Calculations on B₄PAsSb₂ (space group Pmm2) with r2SCAN meta-GGA yield a lowest zone-center optical phonon frequency (negative if imaginary) of 114.1 1/cm.

With DFT-LDA, we obtain for Sr₂MgAs₂ (space group Cmc2₁) a V/N of 27.4 Å3/atom.

With PET-OMat-S (machine-learned potential), we obtain for Cd₅Hg₂S₆Se (space group Imm2) (remark: without LO-TO splitting) a top zone-centre optical mode of 269 1/cm.

With PET-OMAD-S+D3(BJ) (machine-learned potential), we obtain for MgCd₅S₆ (space group P3m1) a V/N of 23.7 Å3/atom.

With HSE12s, we obtain for FeCo4Al3 (space group P4/mmm) (on the lattice of FeCo4Ga3) an average DOS within approximately ±0.2 eV of the Fermi level of 0.279 states/eV per atom, a spin polarisation of the electronic states near the Fermi level of -35.84 % and a maximum site-projected spin moment of 3.576 μ_B.

Calculations on CaAgSeBr (space group R-3m) (on the lattice of CaAgSeI) with HSE06+D3 yield a lowest zone-center optical phonon frequency (negative if imaginary) of 31.27 1/cm.

With DFT (PBEsol), we obtain for V3C4 (space group Immm) (on the lattice of V3B4) a lowest zone-center optical phonon frequency (negative if imaginary) of 115.4 1/cm.

Calculations on CsRbSn₂Br₆ (space group R32) with r2SCAN meta-GGA yield an orientationally averaged effective hole mass (harmonic average) of 0.108 mₑ and a highest zone-center phonon frequency of the computed cell of 152.2 1/cm.

With MS2, we obtain for half-Heusler ZrPtSn a V/N of 21.2 Å3/atom.

With DFT (PBEsol), we obtain for TaCuGe (space group P4/nmm) (remark: without LO-TO splitting) a top zone-centre optical mode of 273 1/cm.

With r2SCAN+SOC, we obtain for YTlSnI6 (space group P312) (remark: doubtful) an electron effective mass m* of 0.75 mₑ.

Calculations on omega-Nb (space group P6/mmm) with r2SCAN meta-GGA (remark: without LO-TO splitting) yield a top zone-centre optical mode of 197 1/cm.

With SevenNet-0 (machine-learned potential), we obtain for InGa₂AlAs₄ (space group I4̄2m) a lowest zone-center optical phonon frequency (negative if imaginary) of 76.43 1/cm.

With r2SCAN meta-GGA, we obtain for Sr₂PdH₄ (space group I4/mmm) a density ρ of 4.522 g/cm3, a mean nearest-neighbour (NN) spacing of 2.092 Å, an a-axis length of 3.817 Å, a c-axis lattice parameter of 14.40 Å and a ⟨d_NN⟩ (Sr site, 8-fold coordination) of 2.576 Å.

Calculations on BeZnO₂ (space group I4̄2d) (+1.5% biaxial strain in the (100) plane) with r2SCAN meta-GGA yield a V/N of 9.1 Å3/atom.

With DFT (PBEsol), we obtain for PtPdCoNi₃ (space group R3m) a Poisson's ratio from the Hill-averaged bulk and shear moduli of 0.331, a polycrystalline P-wave velocity of 5.271 km s⁻¹, a polycrystalline shear wave velocity of 2.651 km s⁻¹ and a Debye characteristic temperature from elastic data of 387.1 K.

Calculations on nickel monogermanide (space group P4/nmm) (-4.5% biaxial strain in the (110) plane) with rVV10 yield an average DOS within approximately ±0.2 eV of the Fermi level of 0.394 states/eV per atom, a Fermi-surface average of v_F of 4.883 10⁵ m/s, an energy difference ΔE with respect to the unstrained lattice of 60.52 meV per atom and a half-trace of the in-plane stress tensor (compression negative) of -17.68 GPa.

With PET-OMat-S (machine-learned potential), we obtain for MgAuPd2 (space group P4/mmm) a V/N of 16.2 Å3/atom.

With DFT (PBEsol), we obtain for Ga2GeTe (space group I-42d) (at 4 GPa) a lowest zone-center optical phonon frequency (negative if imaginary) of 43.81 1/cm.

With r2SCAN meta-GGA, we obtain for ZrAl₂Si (space group I4/mmm) a C13 of 44.60 GPa, a C33 of 217.8 GPa, a C44 of 73.91 GPa, a Poisson's ratio from the Hill-averaged bulk and shear moduli of 0.215, a polycrystalline P-wave velocity of 7.272 km s⁻¹ and a polycrystalline shear wave velocity of 4.381 km s⁻¹.

Calculations on NaAlS₂ (space group R3̄m) with r2SCAN meta-GGA yield a formation enthalpy of -1.39 eV/atom.

Calculations on NaAlSe2 (space group C2) (+1.2% uniaxial strain along [010]) with r2SCAN meta-GGA yield a V/N of 37.2 Å3/atom. When unstrained NaAlSe2 (C2/c) is measured, the volume is 24.88 Å³/atom (diffraction).

With GLLB-SC, we obtain for PbCdSe2 (space group Pmc21) a computed E_gap of 2.41 eV.

With HSE06 hybrid DFT, we obtain for Hf₂ZrVN₄ (space group Pmm2) (on the lattice of Hf2ZrTaN4) an average DOS within approximately ±0.2 eV of the Fermi level of 0.363 states/eV per atom.

Calculations on BaCd2S3 (space group Immm) with PET-OMat-S (machine-learned potential) (remark: without LO-TO splitting) yield a top zone-centre optical mode of 246 1/cm.

With optB86b-vdW, we obtain for Cu2HgSnSe2Te2 (space group Fmm2) (+1% uniaxial strain along [010]) an average DOS within approximately ±0.2 eV of the Fermi level of 0.112 states/eV per atom.

Calculations on Mn₂OsSi (space group Pmmm) with DFT (PBEsol) (remark: doubtful; without LO-TO splitting) yield a top zone-centre optical mode of 373 1/cm.

With DFT-LDA, we obtain for In3Al3NP5 (space group P3m1) (at 4.5 GPa) a V/N of 19.7 Å3/atom.

With HSEsol+SOC, we obtain for In₄N₃Sb (space group P3m1) (on the lattice of In4N3As) a computed E_gap of 0.00 eV.

Calculations on SrIrZnGa (space group R3m) with HISS yield a computed E_gap of 0.00 eV.

With PET-OMat-S (machine-learned potential), we obtain for La2Si2Te (space group R-3m) a lowest zone-center optical phonon frequency (negative if imaginary) of 96.38 1/cm.

Calculations on Ba₂Zn₄AlGaGe₂ (space group Amm2) (on the lattice of Ba2Zn4AlGaSn2) with DFT (PBEsol) (remark: without LO-TO splitting) yield a top zone-centre optical mode of 239 1/cm.